First-principles data

At the r²SCAN level, cubic Laves phase CaPd2 shows a mean atomic volume of 18.9 A^3/atom.
At the r²SCAN level, BeZn6Se7 (R3m, rhombohedral) shows a mean atomic volume of 22.0 A^3/atom.
At the LDA level, SO2 (Aea2, orthorhombic) (pressure: 0.5 GPa) shows a mean atomic volume of 13.7 A^3/atom. Measurements on SO2 (Aea2) at ambient pressure find a volume of 18.45 Å³/atom (143 K, diffraction).
According to GGA-PBEsol, AgCu (R-3m) (+1.5% uniaxial strain along [0001]) has a mean atomic volume of 14.4 A^3/atom.
According to rVV10, ZrPt2S3Se3 (P3m1, trigonal) has a mean atomic volume of 21.7 A^3/atom.
At the r2SCAN+D3(BJ) level, Si2CO6 (C2, monoclinic) (+0.5% biaxial strain parallel to (001)) shows a mean atomic volume of 10.2 A^3/atom.
According to GGA-PBEsol, hexagonal La2O3 (P-3m1, trigonal) (+2% biaxial strain parallel to (11-20)) has a mean atomic volume of 16.3 A^3/atom. Measurements on unstrained La2O3 (Ia-3) find a volume of 18.62 Å³/atom (diffraction).
According to r²SCAN, PbS (Amm2, orthorhombic) (+1% biaxial strain parallel to (001)) has a mean atomic volume of 31.1 A^3/atom. Experimentally, unstrained PbS (Fm-3m) has a volume of 25.91 Å³/atom (150 K, diffraction).
At the GGA-PBEsol level, Ru3Al2Si (Cmmm) shows a mean atomic volume of 12.9 A^3/atom.
At the GGA-PBE level, Mn5CuBi3 (P63/mcm, hexagonal) shows a mean atomic volume of 18.5 A^3/atom.
At the GFN1-xTB (tight binding) level, AlW8 (I4/mmm, tetragonal) shows a mean atomic volume of 16.6 A^3/atom.
At the optPBE-vdW level, Ta2NbS4 (Pm, monoclinic) shows a mean atomic volume of 19.6 A^3/atom.